[rev-vdW-DF2] SnPbSeTe in P4/mmm, [001] axis strained uniaxially by +3%: calculated energy band gap = 0.00 eV
[HSE06@PBE] GaAl7N8 in P3m1, -2.25% biaxial strain in the (0001) plane: calculated energy band gap = 4.77 eV
[PBE] Ba2ZrTiO6 (barium zirconium titanium oxide) in P4/mmm, [110] axis strained uniaxially by -2%: calculated energy band gap = 1.78 eV; vs measured: unstrained Ba2ZrTiO6 (alloy, Pm-3m): band gap 3.3 eV (diffuse reflectance)
[PBE+D3(BJ)] 1T-NbSe2 in P-3m1, -0.5% biaxial strain in the (0001) plane: calculated energy band gap = 0.00 eV; vs measured: unstrained NbSe2 (trigonal prismatic polymorph): band gap 0 eV (a metal, no gap)
[WC] GaN (gallium nitride), -0.75% biaxial strain parallel to (0001): calculated energy band gap = 1.91 eV; vs measured: unstrained GaN (wurtzite, P63mc): band gap 3.5 eV
[r²SCAN+rVV10] CuCdAlO3 (copper cadmium aluminum oxide) in P3m1, under 8 GPa pressure: calculated energy band gap = 0.00 eV
[r2SCAN] wurtzite SiGe in P63mc: calculated energy band gap = 0.66 eV; vs measured: Si0.5Ge0.5 (alloy, amorphous): optical gap 1.43 eV (film, hydrogenated a-Si,Ge:H, about 50 at.% Ge, magnetron sputtered, Tauc plot)
[WC] TiCrAlC (titanium chromium aluminum carbide) in P-3m1, +2% (0001) biaxial strain, out-of-plane dimension fixed: calculated energy band gap = 0.00 eV
[HSE03] In2PCl in P-6m2: calculated energy band gap = 1.04 eV
[PBEsol] MoRe2O9 (molybdenum rhenium oxide) in P4/mmm, +2% (100) biaxial strain, out-of-plane dimension fixed: calculated energy band gap = 0.00 eV
[vdW-DF-cx] SnGeBi2Te5 in R3m, -2.4% biaxial strain in the (0001) plane: calculated energy band gap = 0.00 eV
[PBEsol] Ga5P3As2 in I-4m2: calculated energy band gap = 0.85 eV; vs measured: GaAs0.4P0.6 (alloy, F-43m): band gap 2.1 eV (300 K)
[LDA] CuNbO3 (copper niobium oxide) in R-3c: calculated energy band gap = 0.37 eV; vs measured: CuNbO3 (C2/m): band gap 2.0 eV
[HSE06@PBE] HfZrO4 (hafnium zirconium oxide) in Cmmm, ε = +3% along [001], all other strain components zero: calculated energy band gap = 5.48 eV
[HSE06@PBE] CaPbHf2O6 (calcium lead hafnium oxide) in Pmm2: calculated energy band gap = 4.71 eV
[LDA] TaOCl3 in P42/mnm, under 1.5 GPa pressure: calculated energy band gap = 2.84 eV
[r2SCAN] Au8S (gold sulfide) in F-43m, under 4 GPa pressure: calculated energy band gap = 0.00 eV
[GW (G0W0 from PBE)] cubic PbTiO3: calculated energy band gap = 2.83 eV
[HSE06] BAlN2 in P-4m2: calculated energy band gap = 4.40 eV
[LDA] SnGe7Se5Te3 in Pm, +4.5% (001) biaxial strain, out-of-plane dimension fixed: calculated energy band gap = 0.65 eV
[r2SCAN] In3Ga2AlP6 in Cm: calculated energy band gap = 1.23 eV
[RPBE] In4P3As in R3m: calculated energy band gap = 0.35 eV
[r²SCAN+rVV10] 6H-CdI2 in P3m1: calculated energy band gap = 2.68 eV; vs measured: CdI2 (phase not stated): band gap 3.48 eV
[LDA] B2 NiAl, under 5 GPa pressure: calculated energy band gap = 0.00 eV; vs measured: NiAl (CsCl structure, Pm-3m) at ambient pressure: band gap 0 eV (metallic, no gap)